DFT results

With PET-OMAD-S (machine-learned potential), we obtain for Zn2SSe (Cm) a formation energy of -0.74 eV atom⁻¹.

Calculations on In6P5As (Pm) ((001)-plane biaxial strain: +1%) with DFT-PBEsol yield an average volume per atom of 26.2 Å³/atom.

With PBEsol+D3(BJ)-ATM+SOC, we obtain for InTaSe4 (Cmmm) (remark: doubtful: it includes the strain energy of another functional's geometry) a formation energy of -0.38 eV atom⁻¹.

Calculations on Y2AgCuCl8 (P-4) with DFT-PBEsol yield a D_calc of 3.363 g/cm^3, a nearest-neighbor distance averaged over all atoms of 2.434 angstrom, a lattice parameter along the a axis of 6.253 angstrom, a lattice parameter c of 7.990 angstrom and an average distance from the Y site to its 4 nearest neighbors of 2.581 angstrom.

With rigid-ion Morse (force field), we obtain for ZrTiO4 (Pmn21) (-2% biaxial strain in the (001) plane) an average volume per atom of 18.9 Å³/atom.

Calculations on cubic LaAlO3 (Pm-3m) (-1.5% uniaxial strain along [111]) with DFT-PBE yield a calculated smallest direct gap of 3.514 eV. Experimentally, unstrained LaAlO3 (perovskite, R-3c) has a band gap of 5.6 eV.

With MACE-MPA-0 (machine-learned potential), we obtain for WC-type vanadium monocarbide ((0001) in-plane biaxial strain of +2%, no out-of-plane cell relaxation) a lowest q = 0 optical phonon frequency ν_opt (minus sign if imaginary) of 427.3 cm-1.

Calculations on Hf3ZrO8 (P1) with PET-MAD-S 1.6 (machine-learned potential) yield an average volume per atom of 11.6 Å³/atom.

With PW91, we obtain for cubic rhenium trioxide (Pm-3m) ((110)-plane biaxial strain: +0.5%) (remark: doubtful) a near-Fermi-level density of states (DOS, window half-width ≈ 0.2 eV) of 0.224 states/eV per atom.

With DFT-PBE, we obtain for BaTiO3 (Pm-3m) (on the lattice of BaSnO3) a Voigt–Reuss–Hill shear modulus of 69.08 GPa, an aggregate Young's modulus Y (VRH) of 162.1 GPa, a single-crystal elastic constant C11 of 139.4 GPa, a single-crystal elastic constant C12 of 54.42 GPa and a single-crystal elastic constant C44 of 95.64 GPa. Experimentally, unstrained BaTiO3 (cubic, Pm-3m) has a Young's modulus of 120 GPa (ceramic, above Tc), a C11 of 214 GPa, a C12 of 140 GPa and a C44 of 108 GPa (single crystal, paraelectric phase). Experimentally, unstrained BaTiO3 (tetragonal, P4mm) has a shear modulus of 67 GPa (293 K, polycrystal average from single-crystal data).

With DFT-PBEsol, we obtain for ScCuS2 (P3m1) (-1.6% uniaxial strain parallel to [0001]) a lowest q = 0 optical phonon frequency ν_opt (minus sign if imaginary) of 110.2 cm-1, a ⟨ε_∞⟩ of 11.02 and a mean long-wavelength refractive index of 3.320.

With rev-vdW-DF2, we obtain for HfTa2ZrSi4 (Pmm2) (-1% biaxial strain in the (001) plane) a near-Fermi-level density of states (DOS, window half-width ≈ 0.2 eV) of 0.570 states/eV per atom.

With MACE-MPA-0 (machine-learned potential), we obtain for AgCoAl (I4mm) ((001) in-plane biaxial strain of +4.5%, no out-of-plane cell relaxation) (remark: without LO-TO splitting) an ω_max(Γ) of 245 cm-1.

With DFT-PBE, we obtain for CdZn2Ga2O6 (R3m) an average volume per atom of 12.2 Å³/atom.

Calculations on CdMgSSe (P3m1) with DFT-PBE yield an average volume per atom of 26.4 Å³/atom.

With MACE-MPA-0 (machine-learned potential), we obtain for B1 aluminum nitride (+1.2% shear, axes [001] and [110]) a strain energy of 1.089 meV/atom and a shearing stress of 3.518 GPa.

Calculations on ZrHfS4 (P4/mmm) with DFT-PBEsol yield an average volume per atom of 19.6 Å³/atom.

With PET-OMat-S (machine-learned potential), we obtain for TiNiGa (P-62m) an average volume per atom of 13.9 Å³/atom. As measured, it has a volume of 14.08 Å³/atom (diffraction).

Calculations on a sheet of TiZr2S6 (-1.2% uniaxial strain in its plane, at right angles to a shortest lattice vector) with DFT-PBEsol yield a lattice parameter along the a axis of 3.563 angstrom, a unit-cell parameter b of 18.21 angstrom, a nearest-neighbor distance averaged over all atoms of 2.466 angstrom, a thickness between the outermost atoms of 2.986 angstrom, a shortest center-to-vertex distance in the S coordination polyhedron of 2.405 angstrom and a d_max from S to its first coordination shell of 2.560 angstrom.

Calculations on Fe2CoPt (Cmmm) with MACE-MPA-0 (machine-learned potential) yield an incompressibility of 208 GPa.

Calculations on Zn2GaAl3O8 (Cm) with DFT-PBE yield a m_e* of 0.29 m0.

With DFT-PBEsol, we obtain for NiAs-type PtSn (P63/mmc) (-1.5% uniaxial strain along [0001]) an average volume per atom of 19.9 Å³/atom. Experiment gives unstrained PtSn (P63/mmc) a volume of 19.78 Å³/atom (diffraction).

With revPBE, we obtain for an isolated sheet of WVS2Se2 (same cell size and shape as WMoS2Se2) a magnetic moment per atom of 0.02 Bohr magnetons per atom.

Calculations on NbV3S8 (C2/m) with DFT-PBEsol yield a D_calc of 4.235 g/cm^3, a nearest-neighbor distance averaged over all atoms of 2.330 angstrom, a lattice parameter along the a axis of 10.37 angstrom, a unit-cell parameter b of 6.380 angstrom, a lattice parameter c of 5.955 angstrom and an angle between the a and c axes of the conventional cell of 90.16 degrees.